GFN1-xTB (tight binding) predicts that SnGeBi4Te8 (C2/m) (-2.25% biaxial strain in the (001) plane) (remark: doubtful: it relaxed to a cell whose proportions differ from the given one's by over 8%) has a strain-induced change in total energy of 4.022 meV atom⁻¹ and an average in-plane stress (tensile positive) of -1.133 GPa. DFT (PBEsol) gives AlTlPAs (Cc, No. 9) a volume per atom of 25 Å³/atom. DFT (r2SCAN) gives L12 Rh3Ta (remark: without LO-TO splitting) a maximum zone-center phonon frequency (no LO-TO splitting) of 228 1/cm. DFT (PBE) predicts that MnW (Cmmm, No. 65) has a magnetization M of 0.7 μB per atom. LDA+U gives iron antimonate (FeSbO4) (Cmmm, No. 65) a maximum local spin moment of 3.867 Bohr magnetons. r2SCAN+D3(BJ)-ATM gives NaBaTiBiO6 (F-43m) (at 3 GPa) a volume per atom of 13 Å³/atom. r2SCAN+D3(BJ) predicts that NbMoS4 (P-6m2, No. 187) has an elastic stiffness c33 of 57.99 GPa, an elastic stiffness c44 of 11.66 GPa and a ν (Hill average) of 0.258. DFT (PBEsol) predicts that ordered RbCl0.6Br0.4 (Immm, No. 71) has a theoretical direct band gap of 4.425 eV. DFT (PBEsol) predicts that NiFeB2 (Amm2, No. 38) has a volume per atom of 8 Å³/atom. PET-OMat-S (machine-learned potential) predicts that Sn2Ag3Ni3 (P-4m2, No. 115) ((110) biaxial strain, ε = -1%) has a volume per atom of 16 Å³/atom. SevenNet-0+D3(BJ) (machine-learned potential) predicts that Cd2Zr2P3Cl3 (C2/m) has an E_f of -0.8 eV per atom. revPBE predicts that NbP (F-43m) has a DOS near E_F (about ±0.2 eV) of 1.116 states/eV per atom, an average band velocity magnitude at E_F of 2.854 10⁵ m/s and an energy difference ΔE with respect to the I41md phase of 915.2 meV atom⁻¹. DFT (r2SCAN) gives MoW2N3 (Imm2, No. 44) (Imm2 ordering, 42% unlike pairs) a DOS near E_F (about ±0.4 eV) of 0.518 states/eV per atom and an E_rel (reference: Imm2 ordering, 50% unlike pairs) of 0.584 meV atom⁻¹. DFT (LDA) predicts that Al6N2As3Sb (P3m1, No. 156) (remark: doubtful: the result may have an error that comes from the set-up or the analysis) has an average distance from the Al site to the atoms in its nearest-neighbour shell of 2.247 Å. DFT (LDA) gives ordered In0.75Ga0.25P (P-43m, No. 215) an E_f of -0.3 eV per atom. revPBE gives Ga2NP (P3m1, No. 156) (under biaxial strain of -3% in the (0001) plane, other dimensions fixed) a DOS near E_F (about ±0.2 eV) of 0.088 states/eV per atom. DFT (LDA) predicts that GeBi2In2S7 (P-3m1) has a volume per atom of 22 Å³/atom. DFT (PBE) gives SnCr2V (Ama2, No. 40) a volume per atom of 15 Å³/atom. PW91 predicts that trigonal BaSi2 (P-3m1) (-4.5% biaxial strain in the (0001) plane) has a volume per atom of 25 Å³/atom. In experiments on unstrained BaSi2 (P-3m1), the volume is 25.20 Å³/atom (diffraction). DFT (PBE) gives CoRu (R-3m, No. 166) (remark: doubtful: it includes the strain energy of another functional's geometry) an energy difference ΔE with respect to the P3m1 phase of 73.43 meV atom⁻¹. PBE+D3(BJ) gives NaP2BiSe6 (P2_1, No. 4) (remark: doubtful: it includes the strain energy of another functional's geometry) an E_f of -0.3 eV per atom. DFT (LDA) gives TiTaN2 (P4/mmm, No. 123) ((001) biaxial strain, ε = +1.6%) a softest optical mode frequency at q = 0 (negative if unstable) of 151.4 1/cm. EAM (force field) predicts that NiCo3Fe4 (P4/mmm, No. 123) (ε_[110] = +1.5%, uniaxial) has a strain-induced change in total energy of 0.480 meV atom⁻¹ and a uniaxial stress σ (positive in tension) of 0.902 GPa. DFT (LDA) predicts that a 2D sheet of SnTaSe4 has a workfunction of 5.5 eV. PBE+D2 predicts that vanadium(II) chloride (VCl2) (C2/m, No. 12) ([010], [001] shear strain component = +4.5%) has a magnetization M of 0.0 μB per atom. DFT (PBE) gives Zn5Cu4Ni (P4/mmm, No. 123) an E_f of -0.1 eV per atom. hybrid DFT (HSE06) predicts that a 2D sheet of SnSSe (biaxial strain ε_∥ = +1.6%) has a theoretical direct band gap of 2.220 eV. rev-vdW-DF2 predicts that MoWS2Se2 (P-6m2, No. 187) (under biaxial strain of -3.6% in the (0001) plane, other dimensions fixed) has a softest optical mode frequency at q = 0 (negative if unstable) of 30.12 1/cm. MACE-MPA-0 (machine-learned potential) gives NiScO3 (P4mm, No. 99) (remark: doubtful: it relaxed to a cell whose proportions differ from the given one's by over 8%) a volume per atom of 12 Å³/atom. PET-MAD-S 1.6 (machine-learned potential) gives Ta2TiVC4 (C2/m) (+2% uniaxial strain along [010]) a volume per atom of 10 Å³/atom. DFT (PBEsol) gives Pb2CGe (R3m, No. 160) ([0001], [1-100] shear strain component = +1.8%) (remark: doubtful) an average band velocity magnitude at E_F of 8.106 10⁵ m/s. revTPSS gives AlLu4LiSe8 (F-43m, No. 216) a theoretical direct band gap of 0.763 eV.